Computed values

Formula, Space group, Method, ΔHf [eV per atom], experiment
lithium niobate, "R3m, #160", mBEEF, -2.77, "LiNbO3 (rhombohedral, R3c): formation enthalpy -1342 kJ/mol (powder, 298 K, oxide melt solution calorimetry with thermochemical cycle)"
ZrTa2SiC4, "R3m, #160", r2SCAN, -0.40, -